tetragonal lead tin selenide PbSnSe2 [P4/nmm, #129], (100)-oriented surface, 8.5 Å slab; HSE06; calculated band gap: 1.15 eV
orthorhombic AuCu4 intermetallic [Immm, #71], (010)-oriented surface, 3.5 Å slab; HSE06 (remark: doubtful); near-Fermi-level density of states (DOS, window half-width ≈ 0.2 eV): 0.275 states/eV per atom
cubic Rb2TiF6, neutral O in an interstitial position, 36-atom supercell, referenced to the pure elements; r²SCAN+D3(BJ)-ATM; formation energy E_f: 2.59 eV
trigonal cesium thorium iodide Cs2ThI6 [P-3m1, #164], Cl at the I position, 1/18 substitution; MACE-MPA-0 (machine-learned potential); ΔE_sub: -1.07 eV
tetragonal iridium cobalt germanide IrCoGe4 [P4/mmm, #123], (101)-oriented surface, 6.6 Å slab; HSE06 (remark: doubtful: it includes the strain energy of another functional's geometry); surface energy γ: 0.92 J m-2
hexagonal calcium zirconium nitride CaZr3N4 [P6_3/mmc, #194]; r2SCAN; a-axis length: 3.266 Å; length of lattice vector c: 21.88 Å
GeSe [Imm2], (100) surface, 11.3 Å film; LDA; calculated minimum direct band gap: 0.876 eV [expt.: bulk GeSe (Pnma): smallest direct gap = 1.15 eV (single crystal, room-temperature absorption)]
triclinic Sn2SiGe3 [P1, #1], P at the Ge position (site 3 of 6), 1/12 substitution; SevenNet-0 (machine-learned potential); ΔE_sub: -0.02 eV
triclinic zirconium tin sulfide ZrSnS4 [P1, #1], Bi at the Sn position (site 1 of 2), 1/4 substitution; rVV10; near-Fermi-level density of states (DOS, window half-width ≈ 0.4 eV): 0.280 states/eV per atom
orthorhombic NbNi2 intermetallic [Cmcm, #63]; PBEsol; calculated band gap: 0.00 eV
tetragonal NaGaGeS4 [I-4, #82], Si at the Ge position, 1/4 substitution; HSE06; ΔE_sub: -1.04 eV
cubic TiC, Cr at the Ti position, 1/16 substitution; HSE06; ΔE_sub: 3.90 eV